Calculated properties

Formula	Space group	Method	Remark	Result	measured
alpha-CdSO4	Pmn21	r2SCANh	-	lattice constant a 6.558 Å; b 4.707 Å; c-axis length 4.735 Å	a = 6.558, b = 4.698, c = 4.719 Å (diffraction, on the paper's own axes)
chalcocyanite (CuSO4)	-	rev-vdW-DF2	-	lattice constant a 8.439 Å; b 6.678 Å; c-axis length 4.903 Å	a = 8.396, b = 6.676, c = 4.827 Å (100 K, diffraction, on the paper's own axes)
ceria (CeO2)	-	GGA-PBEsol	-	lattice constant a 5.398 Å	a = 5.41 Å (fluorite, X-ray diffraction)
B4 C1	Cm	AM05	-	lattice constant a 8.741 Å; b 5.577 Å; c-axis length 5.027 Å; lattice parameter β 118.73 degrees	-
hcp Tb	P63/mmc	AM05	-	lattice constant a 3.568 Å; c-axis length 5.590 Å	a = 3.599, c = 5.696 Å
tolbachite (CuCl2)	C2/m	optB88-vdW	-	lattice constant a 6.963 Å; b 3.316 Å; c-axis length 6.659 Å; lattice parameter β 121.31 degrees	a = 6.904, b = 3.3, c = 6.824 Å (298 K, powder X-ray diffraction, on the paper's own axes)
zincblende MnS	-	PBE0	-	lattice constant a 5.613 Å	a = 5.6 Å (zincblende, 298 K, red form)
rutile MgF2	P42/mnm	r2SCAN+D4	-	lattice constant a 4.611 Å; c-axis length 3.041 Å	a = 4.621 Å (tetragonal)
Nb2C	Pnma	LAK	-	lattice constant a 11.061 Å; b 3.121 Å; c-axis length 5.024 Å	-
γ-CsPbI3	Pnma	r2SCAN0	-	lattice constant a 9.042 Å; b 12.534 Å; c-axis length 8.546 Å	a = 10.45, b = 4.796, c = 17.76 Å (295 K, diffraction, on the paper's own axes)
γ′-Fe4N	-	GGA-PBE	-	lattice constant a 3.788 Å	a = 3.795 Å
cubic CsSnCl3	Pm-3m	r2SCAN meta-GGA	-	lattice constant a 5.568 Å	a = 5.589 Å (powder XRD)
B2 NiAl	Pm-3m	HSE06 hybrid DFT	-	lattice constant a 2.866 Å	a = 2.89 Å (CsCl type, phase in Cr-NiAl eutectic)
B11 TiAu	-	revPBE	-	lattice constant a 3.369 Å; c-axis length 6.158 Å	a = 3.335, c = 6.028 Å
D019 Mg3Cd	-	r2SCANh	-	lattice constant a 6.308 Å; c-axis length 4.973 Å	a = 6.31 Å (hP8)
B2 U1	P6/mmm	r2SCAN-L	-	lattice constant a 3.091 Å; c-axis length 4.042 Å	a = 3.136, c = 3.988 Å (AlB2 type)
Ba5 Nb4 O15	P-3m1	rVV10	-	lattice constant a 5.860 Å; c-axis length 11.895 Å	a = 5.788, c = 11.778 Å (5H)
Heusler Ni2NbGa	-	HSEsol	-	lattice constant a 5.877 Å	a = 5.958 Å (Cu2MnAl type)
F6 Gd1 K3	P21/c	GGA-PBE	-	lattice constant a 6.445 Å; b 6.686 Å; c-axis length 11.172 Å; lattice parameter β 124.24 degrees	a = 6.376, b = 6.592 Å (single crystal, single-crystal X-ray diffraction, on the paper's own axes)
Mn1 O4 Pb2	P-421c	vdW-DF2	-	lattice constant a 13.315 Å; c-axis length 5.313 Å	a = 12.773, c = 5.142 Å (diffraction)
diopside (CaMgSi2O6)	C2/c	rVV10	-	lattice constant a 9.843 Å; b 8.959 Å; c-axis length 5.304 Å; lattice parameter β 105.75 degrees	a = 9.743, b = 8.923, c = 5.251 Å (on the paper's own axes)
rocksalt TmAs	Fm-3m	DFT-LDA	-	lattice constant a 5.594 Å	a = 5.711 Å (NaCl type)
full-Heusler Ru2VSi	-	PBE+D3	-	lattice constant a 5.872 Å	-
Cr1 F3	R-3c	PBE0	-	lattice constant a 5.111 Å; c-axis length 13.191 Å	a = 4.98, c = 13.22 Å (trigonal)
Eu3 In2 P4	Pnnm	HSE06 hybrid DFT	-	lattice constant a 6.839 Å; b 16.090 Å; c-axis length 4.274 Å	a = 6.699, b = 16.097, c = 4.271 Å (90 K, diffraction, on the paper's own axes)
Cs2 Hg6 S7	P42nm	r2SCAN+D4	-	lattice constant a 14.069 Å; c-axis length 4.188 Å	a = 13.958, c = 4.159 Å (tetragonal)
Ba3 Dy2 P4 S16	Pbcn	SCAN	-	lattice constant a 19.222 Å; b 10.304 Å; c-axis length 12.671 Å	a = 19.112, b = 10.265, c = 12.602 Å (293 K, diffraction, on the paper's own axes)
orthorhombic Ca2Ge	-	r2SCAN0	-	lattice constant a 7.683 Å; b 4.832 Å; c-axis length 9.013 Å	a = 7.734, b = 4.834, c = 9.069 Å (diffraction, on the paper's own axes)
marcasite-type RuSb2	Pnnm	r2SCAN+rVV10	-	lattice constant a 5.964 Å; b 6.693 Å; c-axis length 3.197 Å	a = 5.951, b = 6.674, c = 3.179 Å (diffraction, on the paper's own axes)
orthorhombic CsPbBr3	Pnma	rev-vdW-DF2	it relaxed far from the starting structure	lattice constant a 8.510 Å; b 11.783 Å; c-axis length 7.893 Å	a = 5.874 Å (perovskite, on the paper's own axes)
Ir1 Se2	Pnma	GGA-PBE	-	lattice constant a 21.239 Å; c-axis length 6.014 Å	a = 20.94, b = 3.74, c = 5.93 Å (diffraction, on the paper's own axes)
Ca1 O6 V2	C2/m	BLYP	it relaxed far from the starting structure	lattice constant a 11.006 Å; b 3.676 Å; c-axis length 7.286 Å; lattice parameter β 99.80 degrees	a = 10.063, b = 3.674, c = 7.04 Å (powder, synchrotron X-ray diffraction, on the paper's own axes)